Calculated properties

When K2MgSn (space group P63/mmc) is calculated with PBE, the volume is 38 A^3/atom. When cubic lithium copper hafnium telluride LiCu₃HfTe₄ (space group P-43m, No. 215) is calculated with r2SCAN+rVV10, the volume is 25 A^3/atom. We ran r2SCAN on Mg3Cr2ReO8 (space group P-4m2) and found that its volume is 10 A^3/atom. We ran r2SCAN on hexagonal calcium zinc aluminum nitride Ca₂ZnAl₂N₄ (space group P6₃/mmc, No. 194) and found that its volume is 13 A^3/atom. When rhombohedral Li₂Sr₂BN₃ (space group R-3m, No. 166) is calculated with PBE, the volume is 15 A^3/atom. When hexagonal vanadium molybdenum boride V₂MoB₆ (space group P6/mmm, No. 191) is calculated with PBE, the volume is 8 A^3/atom. When orthorhombic rubidium copper chloride RbCu₂Cl₃ (space group Cmcm, No. 63) is calculated with r2SCAN+rVV10, the volume is 24 A^3/atom. Experimentally, MoCl3 (C2/c) has a volume of 22.32 Å³/atom (diffraction). We ran r2SCAN+rVV10 on hexagonal molybdenum chloride MoCl₃ (space group P-62m, No. 189) and found that its volume is 24 A^3/atom. We ran r2SCAN on rhombohedral KSbTe₂ (space group R-3m, No. 166) and found that its volume is 36 A^3/atom. We ran r2SCAN on tetragonal potassium thallium copper sulfide KTlCu₂S₂ (space group P4/nmm, No. 129) and found that its volume is 21 A^3/atom. As measured, CaBr2 (Pnnm) has a volume of 32.74 Å³/atom (diffraction). We ran r2SCAN+rVV10 on tetragonal calcium bromide CaBr₂ (space group I4₁/amd, No. 141) and found that its volume is 34 A^3/atom. We ran r2SCANh on monoclinic Li₂BeGeO₄ (space group Pc, No. 7) and found that its volume is 9 A^3/atom.